With PBEsol on HSE06 bands + SOC, we obtain for sphalerite-type CdTe ((001) in-plane biaxial strain of +1%) an orientation-averaged electron mobility at 300 K of 1289 cm² V⁻¹ s⁻¹, a mean μ_e in the strained plane at 300 K of 1284 cm² V⁻¹ s⁻¹, an electron mobility perpendicular to the strained plane at 300 K of 1300 cm² V⁻¹ s⁻¹, a μ_h (300 K, directional average) of 112.0 cm² V⁻¹ s⁻¹, an average μ_h in the strain plane at 300 K of 101.3 cm² V⁻¹ s⁻¹ and a hole drift mobility perpendicular to the plane of strain (T = 300 K) of 133.5 cm² V⁻¹ s⁻¹. When unstrained CdTe (F-43m) is measured, the electron mobility is 1050 cm²/(V s) (295 K). When unstrained CdTe (zinc blende, F-43m) is measured, the hole mobility is 100 cm²/(V s) (approximate). Calculations on cubic Ba3CdO4 (Pm-3m) with PET-OMAD-S (machine-learned potential) yield a K_0 of 77 GPa. With PBE0, we obtain for zinc-blende AlAs (uniaxial ε_[001] = +1%, ε_⊥ = 0) a calculated energy gap of 2.78 eV. Measurements on unstrained AlAs (F-43m) find a band gap of 2.2 eV (0 K). With PET-OMAD-S (machine-learned potential), we obtain for orthorhombic BaAl4 (Fmmm) a K_0 of 49 GPa. With DFT (PBEsol), we obtain for rhombohedral NaMoO2 (R-3m) an electronic density of states near the Fermi level (within about 0.2 eV) of 0.267 states/eV per atom, a ⟨v_F⟩ of 6.503 10⁵ m/s, a G_VRH of 99.29 GPa, a VRH Young's modulus of 249.1 GPa, an elastic stiffness coefficient c11 of 338.4 GPa and an elastic stiffness coefficient c12 of 101.0 GPa. Calculations on antifluorite Li2Te (Fm-3m) with DFT (PBEsol) yield a G_VRH of 18.82 GPa, a VRH Young's modulus of 45.91 GPa, an elastic stiffness coefficient c11 of 48.18 GPa, an elastic stiffness coefficient c12 of 16.81 GPa, an elastic stiffness coefficient c44 of 21.27 GPa and a Poisson's ratio (Hill) of 0.219. Calculations on rock-salt SrSe (Fm-3m) with DFT (PBEsol) yield an orientation-averaged phonon thermal conductivity at 300 K of 15.00 W/m-K and a directionally averaged lattice thermal conductivity at 300 K without isotope scattering of 15.99 W/m-K. With AM05, we obtain for cubic Be4Te3S (P-43m) (remark: doubtful: it includes the strain energy of another functional's geometry) a formation energy referenced to the F-43m phases of BeTe and BeS of 66.17 meV atom⁻¹. With DFT (PBEsol), we obtain for Heusler ScPd2Al (Fm-3m) (remark: without LO-TO splitting) a highest phonon wavenumber at q = 0 (without LO–TO splitting) of 272 cm^-1. Calculations on tetragonal Si2GeSn (P-4m2) ((001) in-plane biaxial strain of -1.5%, no out-of-plane cell relaxation) with DFT (r2SCAN) yield a calculated minimum vertical band gap of 0.517 eV. Calculations on tetragonal AlBN2 (P-4m2) ((001) in-plane biaxial strain of +3%) with DFT (PBEsol) yield an a-axis length of 2.880 Å, a lattice parameter c of 4.041 Å, a ρ_calc of 3.261 g/cc, an average nearest-neighbor distance of 1.718 Å, a min. B–1NN distance of 1.672 Å and a longest B bond length in the first coordination shell of 1.672 Å. Calculations on cubic Ca4TeS3 (Pm-3m) with SCAN yield an E_f of -2.21 eV atom⁻¹. With PBEsol+D3(BJ), we obtain for tetragonal LiBSiO4 (I-4) ((001) in-plane biaxial strain of +0.8%) a calculated minimum vertical band gap of 6.946 eV. Calculations on SnSi3 (P-4m2) (+1.5% biaxial strain in the (001) plane) with optB88-vdW yield a volume per atom of 24.9 Å^3/atom. With DFT (PBEsol), we obtain for cubic LiGaSi (F-43m) a volume per atom of 16.6 Å^3/atom. Experimentally, it has a volume of 18.83 Å³/atom (diffraction). Calculations on hexagonal AgCl (P63mc) with DFT-LDA yield a volume per atom of 24.1 Å^3/atom. Measurements on AgCl (Fm-3m) find a volume of 21.33 Å³/atom (diffraction). Calculations on L12 TiAl3 with LAK yield a volume per atom of 15.6 Å^3/atom. Calculations on cubic FeAg3 (Pm-3m) with AM05 (remark: not the ground state) yield a magnetic moment of 0.75 μB per atom. With DFT (r2SCAN), we obtain for tetragonal CuTlS2 (I-42d) (in the unit cell of CuTlSe2) an average nearest-neighbor distance of 2.489 Å and an average S-site bond length (2 nearest neighbors) of 2.413 Å. With DFT (PBEsol), we obtain for trigonal InAlN2 (P3m1) ((0001) in-plane biaxial strain of +0.8%) a G_VRH of 75.26 GPa, a VRH Young's modulus of 194.3 GPa, an elastic stiffness coefficient c11 of 253.5 GPa, an elastic stiffness coefficient c12 of 101.2 GPa and an elastic stiffness coefficient c13 of 93.01 GPa. Calculations on antiperovskite Ca3NSb (uniaxial ε_[001] = +3.6%, ε_⊥ = 0) with MACE-MPA-0 (machine-learned potential) yield an elastic strain energy of 9.516 meV atom⁻¹ and a uniaxial stress σ (positive in tension) of 3.490 GPa. Calculations on rock-salt NbC with DFT (PBEsol) yield an electronic density of states near the Fermi level (within about 0.4 eV) of 0.360 states/eV per atom, a ħω_p (directional average) of 7.573 eV and a directionally averaged resistivity–mean free path product of 7.101 10⁻¹⁶ Ω m². With non-SCC DFTB (tight binding), we obtain for C (Fd-3m) (at 5 GPa) a volume per atom of 5.6 Å^3/atom. Experimentally, C (Fd-3m) at ambient pressure has a volume of 5.67 Å³/atom (293 K, diffraction). Calculations on zinc-blende CdSe (F-43m) ((001) in-plane biaxial strain of -0.5%) with RPBE yield a volume per atom of 31.0 Å^3/atom. Experiment gives unstrained CdSe (P63mc) a volume of 28.05 Å³/atom (diffraction).